First-principles data

PET-OMat-S (machine-learned potential) run on CuAgCo [#44], under an applied pressure of 3 GPa finished: average volume per atom = 13.3 Å³ per atom
AM05 run on ordered SrI0.25Br1.75 [#8] finished: average volume per atom = 39.5 Å³ per atom
PBE run on rubidium hexaiodostannate (Rb2SnI6) [#225], -1.2% (001) biaxial strain finished: average volume per atom = 46.1 Å³ per atom [observed: unstrained Rb2SnI6 (Fm-3m): volume 43.36 Å³/atom (diffraction)]
PBE run on ordered Zr0.5Ti0.5O2 [#115] finished: average volume per atom = 10.8 Å³ per atom
BLYP run on Ga3AsSb2 [#44], uniaxial [010] strain of +0.5% finished: average volume per atom = 30.2 Å³ per atom
PBE run on ordered Sr0.75Ca0.25Se [#65], -1.6% (001) biaxial strain finished: average volume per atom = 29.4 Å³ per atom
SCAN run on HfZrNi2Sn2 [R3m] finished: average volume per atom = 18.6 Å³ per atom
PET-OMat-S (machine-learned potential) run on LiNiOS [R3m], at 8 GPa (remark: doubtful: it relaxed to a cell whose proportions differ from the given one's by over 8%) finished: average volume per atom = 10.9 Å³ per atom
MACE-MPA-0 (machine-learned potential) run on spinel MgIn2O4 [Fd-3m] finished: average volume per atom = 13.2 Å³ per atom
PET-OMAD-S+D3(BJ) (machine-learned potential) run on InPS4 [#82], under an applied pressure of 2 GPa finished: average volume per atom = 20.9 Å³ per atom [observed: InPS4 (I-4) at ambient pressure: volume 23.87 Å³/atom (diffraction)]
Stillinger-Weber (force field) run on zinc-blende GaN [F-43m], +2% biaxial strain in the (110) plane finished: average volume per atom = 11.8 Å³ per atom [observed: unstrained GaN (P63mc): volume 11.52 Å³/atom (diffraction)]
PBEsol run on Zr2HfSn3O9 [#65] finished: average volume per atom = 14.0 Å³ per atom
PET-OMat-S+D3(BJ) (machine-learned potential) run on GaB5N3P3 [Amm2] finished: average volume per atom = 12.7 Å³ per atom
PET-MAD-S 1.6 (machine-learned potential) run on AlNbB4 [#47], +2.4% (100) biaxial strain finished: average volume per atom = 9.3 Å³ per atom
rVV10 run on WMo2NbSe8 [#25], -1.5% (010) biaxial strain finished: average volume per atom = 21.2 Å³ per atom
PBEsol+D3(BJ) run on cadmium telluride (CdTe) finished: average volume per atom = 33.2 Å³ per atom [observed: volume 34.01 Å³/atom (diffraction)]
optB88-vdW run on Sn2CGe [#115] finished: average volume per atom = 23.1 Å³ per atom
PET-OMAD-S (machine-learned potential) run on Be [P63/mmc] finished: average volume per atom = 7.8 Å³ per atom [observed: volume 8.11 Å³/atom (diffraction)]
rev-vdW-DF2 run on GeBi4Te7 [#164], +2% (0001) biaxial strain finished: average volume per atom = 33.9 Å³ per atom
SevenNet-l3i5+D3(BJ) (machine-learned potential) run on ScLuO2Br2 [#99], -1.2% (001) biaxial strain finished: average volume per atom = 18.5 Å³ per atom
PBE run on AgTi2 [#194] finished: average volume per atom = 17.6 Å³ per atom
PBE run on MoRe3O12 [#123] finished: average volume per atom = 13.5 Å³ per atom
PBE run on hafnium silicate (HfSiO4) [#216], -1% (001) biaxial strain finished: average volume per atom = 23.2 Å³ per atom [observed: unstrained HfSiO4 (I41/amd): volume 10.73 Å³/atom (diffraction)]
PBEsol+D3(BJ) run on Hg3Mg3BeSe7 [#160] finished: average volume per atom = 25.6 Å³ per atom
Stillinger-Weber (force field) run on Cd3HgZn2Se6 [P3m1], -0.75% biaxial strain in the (0001) plane finished: average volume per atom = 25.7 Å³ per atom
MACE-MPA-0 (machine-learned potential) run on TaSiC2 [#156], +1.5% (0001) biaxial strain finished: average volume per atom = 12.7 Å³ per atom
MACE-MPA-0 (machine-learned potential) run on ordered In1.5Ga0.5O3 [#155] finished: average volume per atom = 12.4 Å³ per atom
PW91 run on FeMnSr2O6 [#123], -0.8% (100) biaxial strain finished: average volume per atom = 11.4 Å³ per atom
PBEsol run on PdRb2F6 [#225], -2% (001) biaxial strain finished: average volume per atom = 17.0 Å³ per atom [observed: unstrained PdRb2F6 (Fm-3m): volume 17.48 Å³/atom (diffraction)]
MACE-MPA-0 (machine-learned potential) run on B4NAs3 [#160] finished: average volume per atom = 12.2 Å³ per atom
r²SCAN run on Cs2SiCl2F4 [#139], -1% (110) biaxial strain finished: average volume per atom = 22.2 Å³ per atom
GFN1-xTB (tight binding) run on Ga3AlN4 [P3m1], +1.2% biaxial strain in the (10-10) plane finished: average volume per atom = 13.0 Å³ per atom